Ge2HfTiO6 in Pmm2
functional: WC
remark: doubtful: it includes the strain energy of another functional's geometry
formation energy: -2.28 eV/atom

rock salt ZnO in Fm$\bar{3}$m, uniaxial strain ∥ [110]: +2%, transverse dimensions constant
functional: PBEsol
lowest optical phonon at the zone centre (negative if imaginary): 200.1 cm⁻¹

SnGeCO in P3m1
functional: PBE+D3(BJ)
formation energy: -0.13 eV/atom

AuCu3-type Tl$_3$Y in Pm$\bar{3}$m
functional: LDA
volume: 24.7 Å³/atom
experimental value: volume = 25.63 Å³/atom (diffraction)

beta-tridymite SiO$_2$ in P6$_3$/mmc
functional: rVV10
volume: 17.3 Å³/atom
experimental value: volume = 15.23 Å³/atom (diffraction)

V$_5$SiBi$_2$ in I4/mcm
functional: PBE
lattice constant a: 10.29 Å
lattice constant c: 4.931 Å

TaLi$_3$O$_4$ in Pmn2$_1$, uniaxial strain ∥ [001]: +1%, transverse dimensions constant
functional: r2SCAN
remark: doubtful
hole mass (harmonic mean over directions): 3.521 m_e

NiHfSi in F$\bar{4}$3m, ε$_{biax}$ = +3% in the (001) plane
functional: PBE0
calculated smallest direct gap: 2.087 eV

Li2AgPb in F-43m
functional: PBEsol
volume: 18.2 Å³/atom
experimental value: volume = 18.61 Å³/atom (diffraction)

Ga$_9$Pb in C2
functional: PET-OMAD-S (machine-learned potential)
remark: without LO-TO splitting
highest zone-center phonon: 185 cm-1

CdMg7S6Te2 in P3m1
functional: PET-OMat-S (machine-learned potential)
lowest optical phonon at the zone centre (negative if imaginary): 21.79 cm⁻¹

TaHfPb$_2$O$_6$ in P4/mmm
functional: PBEsol
lattice constant a: 4.079 Å
lattice constant c: 8.144 Å
density: 10.66 g/cm³
mean distance to the nearest neighbour: 2.188 Å
shortest distance from O to its first shell of neighbours: 1.988 Å
longest distance from O to its first shell of neighbours: 2.084 Å

AlGa$_5$P$_3$As$_3$ in Cm, under uniaxial strain of -1% in the [100] direction
functional: PBEsol
lattice constant a: 16.91 Å
lattice constant b: 3.942 Å
lattice constant c: 7.884 Å
density: 4.502 g/cm³
mean distance to the nearest neighbour: 2.378 Å
shortest distance from Ga to its first shell of neighbours: 2.353 Å

NbV$_2$CN$_2$ in Pm
functional: PBEsol
formation energy: -0.87 eV/atom

Pb$_4$Se$_3$Te in Imm2
functional: LDA
formation energy: -0.33 eV/atom

CdMg$_2$O$_3$ in Immm
functional: PBEsol
remark: doubtful: it includes the strain energy of another functional's geometry
formation energy: -2.24 eV/atom

Pb4HgSnSe6 in P-3m1
functional: SevenNet-l3i5 (machine-learned potential)
volume: 28.7 Å³/atom

inverse perovskite InTi$_3$C
functional: MS2
density of states within about 0.2 eV of the Fermi level: 0.636 states/eV per atom

LiF2H in R-3m
functional: SCAN
volume: 8.1 Å³/atom

Al$_3$AsSb$_2$ in Imm2
functional: r2SCAN
hole mass (harmonic mean over directions): 0.219 m_e

η-Sn$_4$Au in Ccce, ε$_{biax}$ = +0.75% in the (010) plane
functional: LDA
density of states within about 0.2 eV of the Fermi level: 0.465 states/eV per atom

TiPt2Se6 in P-3m1, +1.2% uniaxial strain along [1-100]
functional: PBE+D3(BJ)
mean transverse strain: -0.396 %

AlBN2 in P3m1, +3% biaxial strain in the (0001) plane, other dimensions held
functional: r2SCAN
hole mass (harmonic mean over directions): 0.774 m_e
energy relative to the unstrained cell: 27.70 meV/atom
mean in-plane stress, positive in tension: 16.98 GPa

As$_2$Te$_3$, 2D sheet, +1.5% uniaxial strain along the shortest lattice vector
functional: HSE06
calculated smallest direct gap: 1.202 eV